Crystal & Space group & System & measured & Functional & Remark & Result \\
\hline
tetragonal LaOCl & P4/nmm & (100) surface, 4.1 Å film & - & HSE06@PBE & doubtful & CBM depth below vacuum 1.05 eV \\
ordered WS$_{1.75}$Te$_{0.25}$ & P3m1, No. 156 & neutral sulfur vacancy defect (site 3 of 7), 36-site supercell, all Δμ = 0 relative to the elemental phases & - & PET-OMAD-S+D3(BJ) (machine-learned potential) & - & defect formation energy 3.71 eV \\
CuSnO$_2$ & P4mm, No. 99 & two-dimensional crystal, 3L & - & PBE+D3(BJ) & - & cleavage energy E$_{cl}$ 0.39 J/m^2 \\
ordered Sn$_{0.5}$Si$_{0.5}$O$_2$ & C2, No. 5 & - & - & revPBE & - & atomic volume 18.8 A^3/atom \\
Al$_2$BiLaO$_6$(100) surface & I$\bar{4}$2m, No. 121 & 5.4 Å thick & - & GGA-PBE & - & CBM depth below vacuum 1.73 eV \\
ordered Ta$_{1.5}$Nb$_{0.5}$TiC$_3$ & Pm, No. 6 & neutral nitrogen interstitial, 24-site supercell, all Δμ = 0 relative to the elemental phases & - & GGA-PBE & - & defect formation energy 3.90 eV \\
MoFe2B4 & Immm & (001) surface, 6.2 Å film & - & GGA-PBEsol & - & DOS near E$_F$ (about ±0.2 eV) 0.577 states/eV per atom; electron spin polarization in an energy window around E$_F$ -26.16 %; maximum site-projected spin moment 1.450 μ_B \\
M'-TaYO$_4$ & - & neutral tantalum vacancy defect, 24-site supercell & TaYO4 (P2/c): optical gap = 5.1 eV (at an unstated temperature, from absorption and luminescence, on a powder) & GGA-PBEsol & - & calculated largest gap near E$_F$ 2.887 eV; calculated ε(lowest unoccupied) − ε(highest occupied) 0.043 eV \\
Ti2CoCu & P21/m & (010) surface, 7.5 Å film & - & r²SCAN & - & vacuum work function 3.66 eV \\
rock-salt AgBr(001) surface & Fm$\bar{3}$m, No. 225 & 11.7 Å thick & AgBr (Fm-3m): electron affinity = 3.5 eV (approximate value) & HSE06@PBE & - & CBM depth below vacuum 4.30 eV \\
CrB4 & Immm & (110) surface, 9.6 Å film & - & DFT-LDA & doubtful & DOS near E$_F$ (about ±0.2 eV) 0.318 states/eV per atom \\
AgIn2 & P-3m1 & (10-11) surface, 5.4 Å film & bulk AgIn2 (C16, I4/mcm): band gap = 0 eV (a metal, no gap) & GGA-PBE & - & calculated E$_{gap}$ 0.00 eV \\
L12 Fe$_3$Al(111) surface & Pm$\bar{3}$m, No. 221 & 6.2 Å thick & - & GGA-PBEsol & - & γ$_{surf}$ 2.38 J/m^2 \\
Ta$_2$AgLiO$_6$ & R32, No. 155 & - & - & r²SCAN & - & calculated E$_{gap}$ 2.42 eV \\
trigonal BaSi2 & P-3m1 & (11-20) surface, 12.2 Å film & - & r²SCAN & - & DOS near E$_F$ (about ±0.2 eV) 0.257 states/eV per atom \\
ordered Cd$_{0.5}$Zn$_{0.5}$Cl$_2$ & C2/m, No. 12 & - & - & PBE+D3(BJ) & - & E$_{form}$ -1.20 eV atom⁻¹ \\
LuYCl$_6$ & C2, No. 5 & two-dimensional crystal, 1L & - & PBE+D3(BJ) & - & E$_{form}$ -2.35 eV atom⁻¹ \\
ordered Hg$_{0.5}$Zn$_{0.5}$Te(11$\bar{2}$0) surface & R3m, No. 160 & 6.7 Å thick & - & GGA-PBEsol & - & average nearest-neighbor distance ⟨d$_{NN}$⟩ 2.638 Å; film thickness (nucleus to nucleus) 5.007 Å; minimum nearest-neighbour distance 2.578 Å \\
GaAl$_2$As$_3$ & Imm2, No. 44 & - & - & GGA-PBEsol & - & calculated E$_{gap}$ 1.34 eV \\
D019 SnTi$_3$(0001) surface & - & 9.4 Å thick & - & RPBE & doubtful: it includes the strain energy of another functional's geometry & γ$_{surf}$ 1.45 J/m^2 \\
Ti$_2$HfSr$_3$O$_9$ & P$\bar{3}$m1, No. 164 & bismuth replacing titanium, 1/4 substitution & - & r²SCAN & - & a 5.697 Å; unit-cell edge length c 7.086 Å; mean dopant–neighbour distance over the 6 closest atoms 2.165 Å; relative variation of the volume per atom 5.586 % \\
AgCuSn & I4/mmm & (001) surface, 6.4 Å film & - & DFT-LDA & doubtful: it includes the strain energy of another functional's geometry & γ$_{surf}$ 0.61 J/m^2 \\
GaP(110) surface & - & 11.5 Å thick & ionisation energy = 5.98 eV (single crystal, (110) face, 1x1 surface) & r²SCAN & - & valence band maximum below the vacuum level 5.60 eV \\
ordered Sc$_{0.6}$Al$_{0.4}$N & C2/m, No. 12 & - & - & GGA-PBE & - & directionally averaged hole effective mass (harmonic mean) 0.428 m0 \\
SnGe$_5$ & P3m1, No. 156 & neutral hydrogen interstitial, 24-site supercell & - & r²SCAN & doubtful & DOS near E$_F$ (about ±0.4 eV) 0.138 states/eV per atom \\
PbSi$_2$Ge$_3$ & P3m1, No. 156 & - & - & r²SCAN & - & DOS near E$_F$ (about ±0.4 eV) 0.138 states/eV per atom \\
rutile TiO$_2$(001) surface & P4$_2$/mnm, No. 136 & 7.4 Å thick & TiO2 (rutile, P42/mnm): mean surface energy = 2.2 J/m² (surface enthalpy) & GGA-PBEsol & - & γ$_{surf}$ 1.78 J/m^2 \\
LiAg2Cd & Fm-3m & (110) surface, 4.7 Å film & - & GGA-PBE & - & vacuum work function 3.79 eV \\
orthorhombic NiGe(100) surface & - & 5.4 Å thick & - & GGA-PBE & - & average nearest-neighbor distance ⟨d$_{NN}$⟩ 2.358 Å; film thickness (nucleus to nucleus) 4.813 Å; minimum nearest-neighbour distance 2.317 Å \\
Al$_3$Co & Pm$\bar{3}$m, No. 221 & lead replacing aluminum, 1/24 substitution & - & GGA-PBEsol & - & substitution energy 2.63 eV \\
AlGa$_2$As$_2$Sb(100) surface & Imm2, No. 44 & 8.4 Å thick & - & GGA-PBEsol & doubtful: it includes the strain energy of another functional's geometry & γ$_{surf}$ 0.65 J/m^2 \\
NbHfSr$_2$O$_6$ & P2$_1$/c, No. 14 & - & - & SevenNet-0 (machine-learned potential) & - & bulk modulus K 151 GPa \\